First-principles data

At the r2SCAN level, Ni4CdSb [C2/m, no. 12] (remark: without LO-TO splitting) shows a highest-frequency Γ mode without LO–TO splitting of 227 1/cm.
At the HSE06 level, In2CdF4 [I4/mmm, no. 139] shows a calculated band-gap energy of 1.2 eV.
At the PBEsol level, NbRuBi [F-43m, no. 216] shows a bulk elastic modulus of 167 GPa.
According to PET-OMAD-S (machine-learned potential), MgCd2Se3 [Cmc2_1, no. 36] ((001)-plane biaxial strain: +1%) (remark: without LO-TO splitting) has a highest-frequency Γ mode without LO–TO splitting of 268 1/cm.
According to rVV10, Cd2MnCl6 [P-31m, no. 162] has a modulus of rigidity (Hill average) of 11.09 GPa, an E_VRH of 28.99 GPa, a C11 of 59.58 GPa, a C12 of 24.36 GPa, a C13 of 13.41 GPa and a C33 of 26.89 GPa.
According to PET-OMat-S (machine-learned potential), Pd2AgGa [P4/mmm, no. 123] has an enthalpy of formation of -0.4 eV/atom.
At the HSE12s level, NbW6 [R-3m, no. 166] shows a near-Fermi-level density of states (DOS, window half-width ≈ 0.2 eV) of 0.279 states/eV per atom.
At the PET-OMat-S (machine-learned potential) level, Zn3CdS2Se2 [Cm, no. 8] shows a volume of 23 Å3/atom.
According to HISS, AlB2-type yttrium disilicide (remark: without LO-TO splitting) has a highest-frequency Γ mode without LO–TO splitting of 440 1/cm.
At the PBEsol level, V3IrRh2 [C2/m, no. 12] shows a near-Fermi-level density of states (DOS, window half-width ≈ 0.2 eV) of 1.079 states/eV per atom, a modulus of rigidity (Hill average) of 116.3 GPa, an E_VRH of 305.4 GPa, a Poisson's ratio (Hill) of 0.313, a vL (polycrystal) of 6.097 km s⁻¹ and a shear sound speed (polycrystalline) of 3.183 km s⁻¹.
According to HSE06, BaNiPF [P4/nmm, no. 129] ((001)-plane biaxial strain: +1.6%) has a near-Fermi-level density of states (DOS, window half-width ≈ 0.2 eV) of 0.276 states/eV per atom.
At the AK13 level, Ga3AlAs2Sb2 [P3m1, no. 156] shows a calculated band-gap energy of 0.3 eV.
According to PBEsol, Rh2CuSn [P4/mmm, no. 123] has a bulk resistivity at room temperature of 13 μΩ-cm.
At the HSE06 level, rock-salt hafnium mononitride ((111)-plane biaxial strain: +1%) shows a volume of 12 Å3/atom. When unstrained HfN (Fm-3m) is measured, the volume is 11.53 Å³/atom (diffraction).
At the r2SCAN+rVV10 level, gallium orthovanadate [C2/m, no. 12] (remark: doubtful) shows a conduction-band effective mass of 1.86 m₀.
At the PET-OMat-S (machine-learned potential) level, Cd2Hg2ZnS5 [R3m, no. 160] shows a volume of 25 Å3/atom.